DFT results

Crystal	Space group	System	Method	Result	experiment
Cs2NaInI4	P2/m	+3% biaxial strain in the (001) plane	MACE-MPA-0 (machine-learned potential)	ΔE vs. the undeformed cell 3.297 meV per atom; mean in-plane stress (negative in compression) 0.322 GPa	-
Cs2MgC2O6	R-3m, #166	-	vdW-DF3-opt2	theoretical band gap 4.1 eV	-
palmierite-type strontium orthovanadate	-	biaxially strained by -1.2% in the (0001) plane	PBEsol	average volume per atom 14 Å^3/atom	unstrained Sr3V2O8 (R-3m): volume = 14.10 Å³/atom (diffraction)
HfTiPd2W2	Imm2	+1.5% uniaxial strain along [010]	rev-vdW-DF2	N(E) within ~0.2 eV of EF 1.127 states/eV per atom; ΔE vs. the undeformed cell 3.161 meV per atom; tension-positive uniaxial stress 3.603 GPa	-
Na3Mg2BiO6	C2/m, #12	-	PBEsol	average volume per atom 12 Å^3/atom	-
Al2GeS	I-42d, #122	-	SevenNet-l3i5 (machine-learned potential)	elastic stiffness c44 20.01 GPa; Poisson's ratio (Voigt–Reuss–Hill average) 0.374; polycrystalline P-wave velocity 5.552 km s⁻¹; vt (polycrystal) 2.490 km s⁻¹; Debye temperature (elastic) 294.7 K	-
rock-salt lead selenide	Fm-3m, #225	-	HSE06	theoretical band gap 0.8 eV	band gap = 0.27 eV (approximate)
ordered InP0.25As0.25Sb0.5	Pmm2, #25	-	HSE03	theoretical band gap 0.2 eV	-
La2NbAsO8	I-4m2	+2% biaxial strain in the (100) plane, other dimensions held	GW (G0W0 from HSE06)	theoretical band gap 6.9 eV	-
TaRh2Ni	P4/mmm, #123	-	HSE06	theoretical band gap 0.0 eV	-
half-Heusler ZrCoAs	-	biaxially strained by +1.2% in the (001) plane	HSE06	theoretical smallest valence-to-conduction band gap at the same k-point 2.535 eV; ΔE vs. the undeformed cell 4.639 meV per atom; mean in-plane stress (negative in compression) 3.983 GPa	-
Ba2SeH2	P-3m1, #164	-	r2SCAN+D4	harmonic mean of the directional hole effective masses 0.710 m_0	-
Ca2CuIn	P4/mmm, #123	-	PBEsol	N(E) within ~0.2 eV of EF 0.696 states/eV per atom; free-carrier plasma energy averaged over all directions 5.403 eV; intraband plasma energy for polarisation parallel to the basal plane 5.766 eV; c-axis unscreened plasma energy 4.591 eV; (ρλ)_avg over directions 11.89 10⁻¹⁶ Ω m²; resistivity–mean free path product in the basal plane 11.48 10⁻¹⁶ Ω m²	-
hcp cadmium	-	uniaxial strain ∥ [11-20]: -0.75%	HSE06	theoretical band gap 0.0 eV	unstrained Cd (P63/mmc): band gap = 0 eV (a metal, no gap)
Sr4SbBiO	I4mm	-	HSE06	theoretical smallest valence-to-conduction band gap at the same k-point 1.673 eV; harmonic mean of the directional hole effective masses 0.266 m_0; Voigt–Reuss–Hill shear modulus 27.33 GPa; VRH Young's modulus 66.41 GPa; elastic stiffness c11 84.07 GPa; elastic stiffness c12 22.57 GPa	-
ZrAg5	P-62m	-	r2SCAN+SOC	theoretical band gap 0.0 eV	-